Simulation summary

Crystal & Symmetry & System & Functional & Remark & Result & experiment \\
\hline
orthorhombic intermetallic VNi & Pmma & - & DFT-r2SCAN & - & density of states within about 0.4 eV of the Fermi level 0.917 states/eV per atom; energy relative to the CsCl type structure -127.2 meV/atom & - \\
tetragonal potassium nickel oxide (K$_3$NiO$_2$) & P4$_2$/mnm & - & MGGAC & - & spin polarisation near the Fermi level -100 %; largest spin moment on one atom 0.797 μB & - \\
monoclinic Al3 As4 B1 & Cm & at the lattice parameters of Ga$_3$BAs$_4$ & DFT-PBEsol & - & bulk modulus 82 GPa & - \\
monoclinic intermetallic AuAg & P2$_1$/m & - & DFT-PBEsol & - & formation energy -0.05 eV per atom & Ag0.5Au0.5 (alloy, Fm-3m): formation enthalpy = -0.95 kcal/mol (solid solution) \\
monoclinic C$_4$H$_3$BrN$_2$ & P2$_1$/c & under 4 GPa & r²SCAN+D3(BJ) & - & volume 10.1 Å³ per atom & C4H3BrN2 (P21/c) at ambient pressure: volume = 12.61 Å³/atom (193 K, diffraction) \\
tetragonal intermetallic Np$_2$Rh$_2$Zn & P4/mbm & - & PET-OMat-S (machine-learned potential) & without LO-TO splitting & highest zone-center phonon 154 cm⁻¹ & - \\
cubic Co4 N12 P6 S1 & I$\bar{4}$3m & - & PET-OMat-S (machine-learned potential) & not the ground state & bulk modulus 131 GPa & - \\
orthorhombic Al2 Mo1 O8 Sb1 & Cmmm & - & DFT-r2SCAN & not the ground state & formation energy -2.50 eV per atom & - \\